First-principles data

Crystal, Space group, Case, Method, Volume [Å³/atom], observed
β-FePO4, -, -, r²SCAN+U, 16.1, "FePO4 (P3121): volume = 13.62 Å³/atom (173 K, diffraction)"
NaGdPd2F8, I422, -, r²SCAN, 13.5, -
CaAlSn, P6_3/mmc, -, r²SCAN, 25.9, -
Li2AuGe, F-43m, -, r²SCAN, 14.7, volume = 14.68 Å³/atom (diffraction)
CsGaI4, P4_2/nmc, -, rev-vdW-DF2, 50.1, -
BaFe(CO3)2, R-3m, -, r²SCAN, 12.4, -
ZrRhAs, F-43m, -, r²SCAN, 18.7, -
RbTlAu2S4, P4/mnc, -, HSE06, 26.5, -
Na2BeGeO4, Pc, no spin, r²SCAN, 11.3, -
K2Ti3Se6, P-31m, -, PBE, 25.8, -
Co2CrCl7, Cmcm, -, PBE, 26.3, -
VF5, C222_1, -, r²SCAN+U, 13.4, VF5 (Pnma): volume = 14.16 Å³/atom (diffraction)
Sr2B6O11, P1, -, PBE, 11.7, -
Li3Mn2O5, P-1, -, r²SCAN+U, 8.6, -
KVO2, Pna2_1, -, r²SCAN, 16.0, -
Y2Pt2Sn, P4/mbm, -, PBE, 22.3, -